Calculated properties

InRe3N6 [P6322], temperature: 300 by Boltzmann equation in r2SCAN -> lattice thermal conductivity (κ_xx + κ_yy + κ_zz)/3 at room temperature (r2SCAN, BTE) 27.37 W/m·K, smallest principal value of the lattice thermal conductivity tensor at room temperature from the Boltzmann transport equation with r²SCAN 6.48 W/m·K, highest-to-lowest directional ratio of lattice thermal conductivity κ_l at room temperature obtained by solving the BTE with r2SCAN force constants 5.84, average phonon linewidth-to-frequency ratio at room temperature from the Boltzmann transport equation with r2SCAN 0.60 %, r2SCAN BTE coherent share of κ_lat at room temperature 1.00 %
KMgBi [P4/nmm], temperature: 300 by Boltzmann equation in r2SCAN -> lattice thermal conductivity (κ_xx + κ_yy + κ_zz)/3 at room temperature (r2SCAN, BTE) 2.83 W/m·K, smallest principal value of the lattice thermal conductivity tensor at room temperature from the Boltzmann transport equation with r²SCAN 1.03 W/m·K, highest-to-lowest directional ratio of lattice thermal conductivity κ_l at room temperature obtained by solving the BTE with r2SCAN force constants 3.63, average phonon linewidth-to-frequency ratio at room temperature from the Boltzmann transport equation with r2SCAN 1.60 %, r2SCAN BTE coherent share of κ_lat at room temperature 2.00 %; vs measured: thermal conductivity 0.929 W/(m K) (single crystal, along c, 300 K, steady-state heater and sink)
hexagonal magnesium molybdenum nitride MgMoN₂ [P6̄m2], temperature: 300 by Boltzmann equation in r2SCAN -> lattice thermal conductivity (κ_xx + κ_yy + κ_zz)/3 at room temperature (r2SCAN, BTE) 51.65 W/m·K, smallest principal value of the lattice thermal conductivity tensor at room temperature from the Boltzmann transport equation with r²SCAN 23.29 W/m·K, highest-to-lowest directional ratio of lattice thermal conductivity κ_l at room temperature obtained by solving the BTE with r2SCAN force constants 2.83, average phonon linewidth-to-frequency ratio at room temperature from the Boltzmann transport equation with r2SCAN 0.44 %, r2SCAN BTE coherent share of κ_lat at room temperature 0.62 %
CsTh2As2P [P-3m1], temperature: 300 by Boltzmann equation in r2SCAN+rVV10 -> lattice thermal conductivity (κ_xx + κ_yy + κ_zz)/3 at room temperature (r2SCAN, BTE) 2.92 W/m·K, smallest principal value of the lattice thermal conductivity tensor at room temperature from the Boltzmann transport equation with r²SCAN 1.77 W/m·K, highest-to-lowest directional ratio of lattice thermal conductivity κ_l at room temperature obtained by solving the BTE with r2SCAN force constants 1.98, average phonon linewidth-to-frequency ratio at room temperature from the Boltzmann transport equation with r2SCAN 1.30 %, r2SCAN BTE coherent share of κ_lat at room temperature 2.00 %
hexagonal zinc tungsten nitride ZnWN₂ [P6₃mc], temperature: 300 by Boltzmann equation in r2SCAN (remark: without scattering by electrons) -> lattice thermal conductivity (κ_xx + κ_yy + κ_zz)/3 at room temperature (r2SCAN, BTE) 25.26 W/m·K, smallest principal value of the lattice thermal conductivity tensor at room temperature from the Boltzmann transport equation with r²SCAN 12.08 W/m·K, highest-to-lowest directional ratio of lattice thermal conductivity κ_l at room temperature obtained by solving the BTE with r2SCAN force constants 2.63